Calculated properties

Ge7Se6Te (C2/m) by MACE-MPA-0 (machine-learned potential) (remark: without LO-TO splitting) -> maximum zone-center phonon frequency (no LO-TO splitting) 179 cm-1
Hf2ZrTiO8 (Pm, no. 6) by SevenNet-l3i5 (machine-learned potential) -> formation energy -3.32 eV per atom
hexagonal tungsten carbide (P-6m2, no. 187), -1% biaxial strain in the (0001) plane by DFT (PBEsol) -> average DOS within approximately ±0.2 eV of the Fermi level 0.137 states/eV per atom, elastic strain energy 6.507 meV/atom, mean biaxial stress (tension positive) -9.546 GPa
CdTi2SiO6 (P-3m1, no. 164) by DFT (PBE) -> average DOS within approximately ±0.2 eV of the Fermi level 0.358 states/eV per atom
PbGeTi2O6 (P4/mmm, no. 123), at 5 GPa by DFT-LDA -> harmonic mean of the directional hole effective masses 0.399 m0
B2 MgY (Pm-3m), started as Pmma by DFT (PBEsol) -> atomic volume 26.6 Å3/atom [lab value: volume = 27.20 Å³/atom (diffraction)]
zinc-blende aluminum arsenide by DFT (PBEsol) -> calculated minimum direct band gap 1.883 eV [lab value: smallest direct gap = 3.0 eV (approximate)]
CoCl2 (cobalt(II) chloride), two-dimensional structure by DFT (PBEsol) -> formation energy -0.58 eV per atom
stannite Cu2HgSiTe4, +1.5% uniaxial strain along [110] by PW91 -> elastic strain energy 1.066 meV/atom, σ_uniaxial (tensile > 0) 0.826 GPa
Nb2GeO2, two-dimensional structure by DFT (PBEsol) -> vacuum work function 5.26 eV
InAgSi2O6 (I-42m), at 12 GPa by DFT (PBE) -> lattice constant a 4.999 Å, c 7.262 Å, volumetric mass density 6.860 g cm⁻³, mean nearest-neighbor separation 1.907 Å, minimum first-shell distance around Si 1.815 Å, longest Si bond length in the first coordination shell 1.816 Å
wurtzite AlN (P63mc), +2% uniaxial strain along [11-20] by DFT (PBEsol) -> softest optical mode frequency at q = 0 (negative if unstable) 232.9 cm-1
SnSi4C5 (Imm2, no. 44), -0.5% biaxial strain in the (001) plane by DFT (PBEsol) (remark: without LO-TO splitting) -> maximum zone-center phonon frequency (no LO-TO splitting) 872 cm-1
CdZnO2 (P3m1, no. 156), +0.75% biaxial strain in the (0001) plane by PET-OMat-S (machine-learned potential) -> softest optical mode frequency at q = 0 (negative if unstable) 71.76 cm-1
Na3VO4 (sodium orthovanadate) (I-42m, no. 121), +2.4% biaxial strain in the (001) plane, other dimensions held by SevenNet-l3i5 (machine-learned potential) -> elastic strain energy 5.043 meV/atom, mean biaxial stress (tension positive) 2.053 GPa
AgCuAl2S4 (I-4, no. 82) by PET-MAD-S 1.6 (machine-learned potential) -> atomic volume 19.8 Å3/atom
CaLa2HfO6 (P21/c, no. 14) by MACE-MPA-0 (machine-learned potential) -> softest optical mode frequency at q = 0 (negative if unstable) 62.60 cm-1
TiPt4Te6Se4 (P3m1, no. 156), -1.2% biaxial strain in the (0001) plane by rev-vdW-DF2 -> atomic volume 23.5 Å3/atom
NbWMo2S8 (Imm2), +1% biaxial strain in the (010) plane by r2SCAN+D3(BJ) -> average DOS within approximately ±0.4 eV of the Fermi level 0.208 states/eV per atom, elastic strain energy 3.177 meV/atom, mean biaxial stress (tension positive) 2.737 GPa
BC8 tin, +2% uniaxial strain along [001] by rev-vdW-DF2 -> atomic volume 34.3 Å3/atom [lab value: unstrained Sn (I41/amd): volume = 27.05 Å³/atom (diffraction)]
Fe4Ir2PtNi (C2/m, no. 12) by MACE-MPA-0 (machine-learned potential) -> atomic volume 13.1 Å3/atom
Ag3Pt (Pm-3m, no. 221), +2.25% biaxial strain in the (001) plane by PET-OMAD-S (machine-learned potential) -> atomic volume 16.3 Å3/atom
FeZn (Pm-3m) by DFT (PBEsol) -> average DOS within approximately ±0.2 eV of the Fermi level 1.058 states/eV per atom, avg. Fermi velocity v_F 2.866 10⁵ m/s, spin polarisation in the vicinity of the Fermi level -49.47 %, maximum local spin moment 1.987 μB
Co2PtPdSi2 (P-4m2), +4.5% uniaxial strain along [001] by WC -> average DOS within approximately ±0.2 eV of the Fermi level 0.550 states/eV per atom
Cu2MnGaTe4 (I-4, no. 82) by DFT (PBEsol) -> average DOS within approximately ±0.2 eV of the Fermi level 0.302 states/eV per atom, spin polarisation in the vicinity of the Fermi level 99.00 %, maximum local spin moment 3.773 μB
WMoO6 (P21, no. 4), -1.5% uniaxial strain along [010] by DFT (PBEsol) (remark: doubtful) -> harmonic mean of the directional hole effective masses 1.659 m0
CdSe (cadmium selenide) (P3221, no. 154) by r2SCAN meta-GGA -> calculated E_g 0.62 eV [lab value: CdSe (P63mc): band gap = 1.74 eV (300 K)]
InSe (indium monoselenide) (P63/mmc, no. 194) by revTPSS (remark: doubtful: it includes the strain energy of another functional's geometry) -> total energy with respect to the I4/mcm structure 37.29 meV/atom
TiPdPt2Si3Ge (Pm, no. 6), -1.5% uniaxial strain along [001] by DFT (PBEsol) -> longest Pd bond length in the first coordination shell 3.013 Å, strain averaged over the two transverse directions 0.597 %
MgIrAs2 (R3m, no. 160) by rev-vdW-DF2 -> atomic volume 23.6 Å3/atom
Al5BN6 (P3m1, no. 156) by PET-MAD-S 1.6 (machine-learned potential) -> formation energy -1.42 eV per atom
MnTe2 (manganese ditelluride) (P63/mmc, no. 194) by HSE06 hybrid DFT -> maximum local spin moment 3.840 μB [lab value: MnTe2 (Pa-3): ordered moment = 4.28 μB (for Mn, 4 K, neutron diffraction)]